{"formula": "2H-ScCuO₂", "case": "(0001) in-plane biaxial strain of +1.6%, no out-of-plane cell relaxation", "xc": "HSE06 hybrid DFT", "remark": "doubtful: the step to a band edge, which was taken from another method's bands, may not hold here", "calculated smallest valence-to-conduction band gap at the same k-point [eV]": 3.884, "expt.": "unstrained ScCuO2 (3-layer polytype, R-3m): optical gap 3.88 eV (powder, UV-vis absorption spectra)"}
{"formula": "YSc₂In₃N₆", "sg": "Cm", "case": "(001) plane strained biaxially by -2.4%", "xc": "DFT (PBE)", "strain-induced change in total energy [meV atom⁻¹]": 14.20, "mean biaxial stress (tension positive) [GPa]": -7.845}
{"formula": "CsCuBr3", "sg": "C2221", "case": "-1.5% biaxial strain in the (010) plane, other dimensions held", "xc": "r2SCAN meta-GGA", "nearest-neighbor distance averaged over all atoms [Å]": 2.662, "shortest Cu nearest-neighbour distance [Å]": 2.373, "longest Cu bond length in the first coordination shell [Å]": 2.521}
{"formula": "ordered Si₀.₅Ge₀.₅", "sg": "P3m1", "xc": "DFT-LDA", "bulk modulus [GPa]": 86}
{"formula": "TiSe", "sg": "P63/mmc", "case": "on the lattice of TiS", "xc": "DFT-LDA", "mean density of states in a window of roughly ±0.2 eV centred on E_F [states/eV per atom]": 0.479}
{"formula": "HfSnO₄", "sg": "P4̄m2", "xc": "GW (G0W0@LDA)", "calculated band gap [eV]": 3.1}
{"formula": "cuprite-type silver oxide", "case": "uniaxially strained by -0.75% along [110]", "xc": "DFT (PBEsol)", "remark": "without LO-TO splitting", "maximum zone-center phonon frequency (no LO-TO splitting) [1/cm]": 569, "expt.": "unstrained Ag2O (Pn-3m): highest zone-centre phonon 540 cm⁻¹ (powder, 300 K, far-infrared absorption)"}
{"formula": "ordered CdS₀.₅Se₀.₅", "sg": "R3m", "case": "(0001) plane strained biaxially by +1%", "xc": "WC", "calculated band gap [eV]": 0.6}
{"formula": "PbCd2F6", "sg": "I4/mmm", "case": "-1.5% biaxial strain in the (001) plane", "xc": "DFT (PBEsol)", "calculated smallest valence-to-conduction band gap at the same k-point [eV]": 3.374}
{"formula": "Pd₃Au₃Sn₂", "sg": "Pmm2", "case": "(001) plane strained biaxially by -2.4%", "xc": "DFT (PBE)", "mean density of states in a window of roughly ±0.2 eV centred on E_F [states/eV per atom]": 0.420}
{"formula": "MgO", "sg": "Fm-3m", "case": "+2.4% biaxial strain in the (001) plane", "xc": "DFT (PBE)", "lowest q = 0 optical phonon frequency ν_opt (minus sign if imaginary) [1/cm]": 298.0, "average electronic part of the relative permittivity": 3.209, "directionally averaged long-wavelength refractive index": 1.791, "n_e − n_o": -0.028, "expt.": "unstrained MgO (Fm-3m): electronic permittivity 3 (from n squared), refractive index 1.71 (infrared, 1-5 um)"}
{"formula": "TiMoN", "sg": "P3m1", "xc": "PET-OMat-S (machine-learned potential)", "bulk modulus [GPa]": 224}
{"formula": "PbAl₂ZrO₆", "sg": "P4/mmm", "xc": "MACE-MPA-0 (machine-learned potential)", "volume per atom [Å³ per atom]": 11}
{"formula": "Co2NiSn2S2", "sg": "C2/m", "xc": "DFT (PBEsol)", "unit-cell edge length a [Å]": 9.163, "b [Å]": 5.324, "length of lattice vector c [Å]": 5.335, "density [g/cm3]": 7.470, "nearest-neighbor distance averaged over all atoms [Å]": 2.291, "conventional-cell β [°]": 125.2}
{"formula": "Pd₃Au₂CuSn₂", "sg": "Pmm2", "xc": "r2SCAN meta-GGA", "heat of formation [eV/atom]": -0.3}
{"formula": "L12 Ni₃Fe", "xc": "r2SCAN meta-GGA", "mean density of states in a window of roughly ±0.2 eV centred on E_F [states/eV per atom]": 0.598, "spin polarisation of the electronic states near the Fermi level [%]": -56.45, "largest single-site spin moment (m_max) [μB]": 3.168, "expt.": "ordered moment 2.75 μB (for Fe, neutron diffraction)"}
{"formula": "Li₆ZnO₄", "sg": "P4₂/nmc", "xc": "LDA+U", "calculated band gap [eV]": 3.5}
{"formula": "ZrPtS4", "sg": "P2/m", "case": "+2.4% uniaxial strain along [010]", "xc": "MACE-MPA-0+D3(BJ) (machine-learned potential)", "strain-induced change in total energy [meV atom⁻¹]": 5.050, "uniaxial stress (tension positive) [GPa]": 3.357}
{"formula": "ordered TaW₁.₅Mo₀.₅", "sg": "Cmm2", "xc": "MACE-MPA-0 (machine-learned potential)", "heat of formation [eV/atom]": 0.0}
{"formula": "Hf₃SiO₈", "sg": "Cmmm", "case": "Pmmm configuration", "xc": "DFT (PBEsol)", "relative energy vs. Immm ordering [meV atom⁻¹]": -3.846}
{"formula": "Ga4AsSb3", "sg": "R3m", "xc": "DFT (PBEsol)", "heat of formation [eV/atom]": -0.1}
{"formula": "Ru₂NbVN₄", "sg": "Cm", "case": "(001) plane strained biaxially by -1.2%", "xc": "DFT (PBE)", "unit-cell edge length a [Å]": 5.687, "b [Å]": 5.482, "length of lattice vector c [Å]": 5.730, "density [g/cm3]": 8.416, "nearest-neighbor distance averaged over all atoms [Å]": 2.059, "shortest Ru nearest-neighbour distance [Å]": 2.029}
{"formula": "Li₂ZnSnH₈", "sg": "P1̄", "case": "at p = 5 GPa", "xc": "PBE0", "calculated smallest valence-to-conduction band gap at the same k-point [eV]": 3.461}
{"formula": "TaWN₂", "sg": "Pmm2", "case": "(001) plane strained biaxially by -1.5%", "xc": "DFT (PBEsol)", "mean density of states in a window of roughly ±0.4 eV centred on E_F [states/eV per atom]": 0.380}
{"formula": "rammelsbergite (NiAs2)", "sg": "Pnnm", "xc": "LAK", "mean density of states in a window of roughly ±0.2 eV centred on E_F [states/eV per atom]": 0.365}
{"formula": "CdSnW2O8", "sg": "P2", "xc": "SevenNet-0 (machine-learned potential)", "remark": "without LO-TO splitting", "maximum zone-center phonon frequency (no LO-TO splitting) [1/cm]": 807}
{"formula": "LaSi₂TaO₈", "sg": "I4̄m2", "case": "at p = 5 GPa", "xc": "HSE03", "calculated band gap [eV]": 4.5}
{"formula": "ZrSi", "sg": "P63/mmc", "xc": "PET-OMat-S (machine-learned potential)", "volume per atom [Å³ per atom]": 21, "expt.": "ZrSi (Cmcm): volume 17.49 Å³/atom (diffraction)"}
{"formula": "In₂AlSb₃", "sg": "P3m1", "xc": "MACE-MPA-0+D3(BJ) (machine-learned potential)", "remark": "without LO-TO splitting", "maximum zone-center phonon frequency (no LO-TO splitting) [1/cm]": 295}
{"formula": "rock-salt LiBr", "sg": "Fm-3m", "xc": "DFT (PBE)", "volume per atom [Å³ per atom]": 21, "expt.": "volume 20.81 Å³/atom (diffraction)"}
{"formula": "GeSi₅", "sg": "I4̄m2", "xc": "GFN1-xTB (tight binding)", "lowest q = 0 optical phonon frequency ν_opt (minus sign if imaginary) [1/cm]": 96.30}
{"formula": "V₂TaAsS₆", "sg": "Cm", "xc": "WC", "remark": "doubtful: it includes the strain energy of another functional's geometry", "heat of formation [eV/atom]": -0.9}